Simulation summary

| formula | symmetry | lab value | theory | volume [Å³ per atom] |
|---|---|---|---|---|
| CuIn2PS2 | I-4m2, No. 119 | - | DFT-r2SCAN | 23 |
| rocksalt ScAs | - | volume 20.39 Å³/atom (diffraction) | DFT-r2SCAN | 21 |